Simulation summary

O6Pb2ReW (Fm-3m); CHGNet 0.3.0 (machine-learned potential); average volume per atom: 13.7 Å3/atom
N2SiZr (Pmmn); PET-OMat-S (machine-learned potential); average volume per atom: 10.1 Å3/atom
FePb2Pd3Sb2 (Cmc2_1); PBE; average volume per atom: 21.1 Å3/atom
wurtzite Si0.5Ge0.5, -3% uniaxial strain along [11-20]; vdW-DF-C09; average volume per atom: 21.4 Å3/atom
ScTlS2 (P63/mmc), +1.2% biaxial strain in the (10-10) plane; PBE; average volume per atom: 23.9 Å3/atom
HfPtS2Se2 (Pm); PBE+D3(BJ); average volume per atom: 20.9 Å3/atom
Al2As4Ga3InP2 (P1), P1 order with 43% unlike pairs; PET-OMAD-S (machine-learned potential); average volume per atom: 22.7 Å3/atom
Mn3TlZn2 (P4/mmm); PBE; average volume per atom: 15.9 Å3/atom
Nd3Ni6Si2 (Im-3m); PBE; average volume per atom: 16.2 Å3/atom
Al3B8Mg (C2/m); PET-OMat-S (machine-learned potential); average volume per atom: 8.7 Å3/atom
OZn (P6_3/mmc); LDA; average volume per atom: 12.7 Å3/atom; vs experimental value: OZn (P63mc): volume 11.90 Å³/atom (293 K, diffraction)
TlCrS2 (R3m); PW91; average volume per atom: 22.3 Å3/atom; vs experimental value: volume 19.80 Å³/atom (diffraction)
SrH2 (Fm-3m); PBE; average volume per atom: 16.8 Å3/atom; vs experimental value: SrH2 (Pnma): volume 14.93 Å³/atom (293 K, diffraction)
L12 GeNi3; SCAN; average volume per atom: 10.9 Å3/atom
AsMnNa (P4/nmm); MACE-MPA-0 (machine-learned potential); average volume per atom: 19.5 Å3/atom; vs experimental value: volume 20.87 Å³/atom (diffraction)
ordered HfS0.5Se1.5 (P3m1), +2% biaxial strain in the (0001) plane; r2SCAN+rVV10; average volume per atom: 25.2 Å3/atom